Calculated properties

Within DFT (PBEsol), CaCN2 in P6_3/mmc is found to have a C33 of 211.9 GPa, a C44 of 5.80 GPa and a Poisson's ratio νH in the Hill approximation of 0.383.
Within N12, Ga4B2As3Sb3 in P3m1 is found to have a GH of 40.53 GPa, a VRH Young's modulus of 100.8 GPa, a C11 of 111.9 GPa, a C12 of 38.44 GPa, a C13 of 33.29 GPa and a C33 of 163.1 GPa.
Within PBEsol+D3(BJ), LiO in P4_2/mnm (under biaxial strain of -1% in the (001) plane) (remark: doubtful: it relaxed to a cell whose proportions differ from the given one's by over 8%) is found to have an average volume per atom of 9 Å³/atom. In experiments on unstrained LiO (P63/mmc), the volume is 8.37 Å³/atom (diffraction).
Within MACE-MPA-0 (machine-learned potential), Ga4NAs2Sb in I-42m is found to have a B0 of 60 GPa.
Within DFT (r2SCAN), ordered BeSnP1.5As0.5 in C2 (under biaxial strain of -2.4% in the (001) plane) is found to have a distance from arsenic to the furthest atom in its first coordination sphere of 2.262 Å and a (001) out-of-plane strain of 1.567 %.
LaSeO3F in P-1 was studied in SG4, where its calculated Eg equals 4.3 eV.
Within hybrid DFT (HSE06), K2MgBr2I2 in I4/mmm is found to have a D_calc of 3.380 g/cm^3, an avg. NN distance rNN of 3.001 Å, a lattice constant a of 5.326 Å, a c lattice constant of 17.88 Å and an avg. distance from Br to its 2 NNs of 2.663 Å.
Cd2ScGe in P4/mmm was studied in hybrid DFT (HSE06) (remark: doubtful), where its average electron speed at the Fermi level equals 7.979 10⁵ m/s.
LaAl3 in Pmmn was studied in r2SCAN+SOC, where its density of states N(E) averaged over approximately EF ± 0.2 eV equals 0.324 states/eV per atom.
InSb-IV in Cmcm (+2.4% uniaxial deformation along [001]) was studied in AM05 (remark: doubtful), where its energy relative to the unstrained structure equals 3.200 meV per atom.
ordered Ba0.25Sr0.5Ca0.25Se in P2/m was studied in DFT (r2SCAN) (remark: without LO-TO splitting), where its highest-frequency Γ mode without LO–TO splitting equals 187 cm⁻¹.
Within MN15-L, ordered Hf0.5Zr0.5O2 in Pc is found to have a calculated min. direct gap of 5.011 eV.
Within vdW-DF2, Ca3AsBrCl2 in P4/mmm is found to have a C13 of 14.58 GPa, a C33 of 88.86 GPa, a C44 of 19.63 GPa, a Poisson's ratio νH in the Hill approximation of 0.232, an aggregate compressional wave velocity VP of 5.026 km/s and a transverse sound velocity vt of the polycrystalline aggregate of 2.969 km/s.
CsCl-type RhAl (under biaxial strain of -3% in the (110) plane) was studied in CHGNet 0.3.0 (machine-learned potential), where its minimum optical phonon frequency ω_min at the Γ point (imaginary modes negative) equals 183.8 cm⁻¹.
Within optB86b-vdW, Mo4ZnC2P in P-6m2 is found to have a heat of formation of -0.2 eV/atom.
4H hexagonal Ag (+2.4% uniaxial deformation along [11-20]) was studied in DFT (LDA), where its minimum optical phonon frequency ω_min at the Γ point (imaginary modes negative) equals 52.08 cm⁻¹.